Calculated properties

formula	space group	system	experiment	functional	remark	result
tetragonal SrAg2Te2	I4/mmm	-	-	PET-OMAD-S+D3(BJ) (machine-learned potential)	-	V/N 25.1 A^3/atom
PdSnSeS2	C2/m	-	-	LDA (VWN)	-	computed band gap 0.73 eV
rhombohedral MgZrO3	R-3c	-	-	MACE-MPA-0 (machine-learned potential)	-	formation energy -3.12 eV atom⁻¹
orthorhombic CaS3	Aea2	-	-	hybrid DFT (HSE06)	-	computed direct gap E_g,dir 1.948 eV
Mg4LaCd	P4/mmm	-	-	hybrid DFT (HSE06)	-	lowest optical phonon frequency at Γ (imaginary shown as negative) 64.39 1/cm
hexagonal MoTe2	-	-2% biaxial strain in the (0001) plane	unstrained MoTe2 (2H, P63/mmc): band gap 1.0 eV (indirect, bulk)	LDA (VWN)	-	computed band gap 0.73 eV
rock-salt GaTe	Fm-3m	-3% uniaxial strain along [111]	unstrained GaTe (C2/m): volume 29.94 Å³/atom (diffraction)	optB88-vdW	-	V/N 25.8 A^3/atom
rhombohedral NaSr2TlCl6	R3	-	-	PET-OMAD-S (machine-learned potential)	-	bulk elastic modulus 23 GPa
tetragonal Cd4HgSeTe4	I-4	-	-	Stillinger-Weber (force field)	without LO-TO splitting	maximum zone-center phonon frequency (no LO-TO splitting) 229 1/cm
trigonal SrSn2	P-3m1	-	-	DFT (r2SCAN)	-	lowest optical phonon frequency at Γ (imaginary shown as negative) 98.06 1/cm
InGa3As4	Amm2	-	-	mBEEF	-	V/N 24.2 A^3/atom
hexagonal AgAlSe2	P63/mmc	-	AgAlSe2 (chalcopyrite, I-42d): band gap 2.55 eV	OFR2	-	computed band gap 1.11 eV
rhombohedral Cd2Zn3Se2Te3	R3m	-	-	hybrid DFT (HSE06)	-	V/N 29.0 A^3/atom
orthorhombic SiTe	Cmc21	-3% biaxial strain in the (010) plane, other dimensions held	unstrained SiTe (amorphous): optical gap 1.24 eV (mobility edge to mobility edge transition, pump-probe reflectivity)	evGW@r2SCAN	-	computed band gap 1.07 eV
tetragonal CuGa3Sb2Te2	P-4m2	-	-	DFT (r2SCAN)	-	V/N 28.1 A^3/atom
tetragonal Al2Se5	I4/m	+0.5% biaxial strain in the (001) plane	-	r2SCAN+D3(BJ)-ATM	-	strain energy 0.185 meV per atom; average of the two in-plane principal stresses (tension taken as positive) 0.239 GPa
cubic La2InGa	Fm-3m	-	-	SevenNet-0 (machine-learned potential)	without LO-TO splitting	maximum zone-center phonon frequency (no LO-TO splitting) 70 1/cm
AgSn	P4/nmm	-	-	hybrid DFT (HSE06)	-	density of states within about 0.2 eV of the Fermi energy 0.331 states/eV per atom
orthorhombic AlGa3N2AsSb	Pmm2	-	-	hybrid DFT (HSE06)	-	V/N 17.3 A^3/atom
tetragonal VSb2	I4/mcm	-1% biaxial strain in the (110) plane	-	WC	-	computed band gap 0.00 eV
triclinic NaLiCdSiS2Se2	P1	-	-	r2SCAN+D3(BJ)	-	V/N 23.4 A^3/atom
monoclinic Ag2In4Ni2Bi3Sb	C2	-	-	BEEF-vdW	doubtful: the cell and its end members may not have kept one structure	mixing energy relative to AgIn2NiBi2 and AgIn2NiSb2 in the F222 structure -2.998 meV per atom
monoclinic AgInZrSe3	P21/m	-	-	r2SCAN0	-	computed direct gap E_g,dir 1.915 eV
monoclinic KBO2	C2/m	-	-	AFQMC	-	atomisation energy per atom 5.540 eV atom⁻¹
monoclinic MgCdZnO3	P21/m	-	-	PET-OMAD-S (machine-learned potential)	-	lowest optical phonon frequency at Γ (imaginary shown as negative) 90.04 1/cm; Tr(κ_L)/3 at room temperature 2.635 W/m·K; directionally averaged lattice thermal conductivity at room temperature without isotope scattering 2.650 W/m·K
monoclinic Na2Li2SnO4	C2/m	+1.5% uniaxial strain along [100]	-	DFT (LDA)	-	computed direct gap E_g,dir 2.134 eV
tetragonal TiZn2Si	P4/mmm	-1% biaxial strain in the (001) plane	-	DFT (r2SCAN)	-	V/N 13.8 A^3/atom
monoclinic Ba4RhAsBrCl	P2/m	-	-	r2SCAN+D3(BJ)	-	lowest optical phonon frequency at Γ (imaginary shown as negative) 29.34 1/cm
tetragonal SbSO	I4/mmm	-	-	DFT-PBEsol	-	density of states within about 0.2 eV of the Fermi energy 0.100 states/eV per atom
RbCd2BO3BrCl	R3	-	-	DFT (r2SCAN)	-	average electron effective mass 0.50 m₀
cubic ZrCo4Sn	F-43m	-	-	hybrid DFT (HSE06)	-	formation energy -0.30 eV atom⁻¹
monoclinic Au2HgSiS3Se	Cm	-	-	DFT-PBEsol	doubtful: it relaxed to a cell whose proportions differ from the given one's by over 8%	formation energy -0.20 eV atom⁻¹